Q: What does PET-MAD-S 1.6 (machine-learned potential) give for monoclinic Sc3In2AlN6 [C2/m]?
A: The mean atomic volume is 11.2 Å3/atom.

In experiments on unstrained BaS (Fm-3m), the highest zone-centre phonon is 150 cm⁻¹ (infrared reflection TO mode).
Q: What does PBEsol give for rock-salt BaS [Fm-3m] (+1% biaxial strain in the (001) plane) (remark: without LO-TO splitting)?
A: The ω_max(Γ) is 155 cm^-1.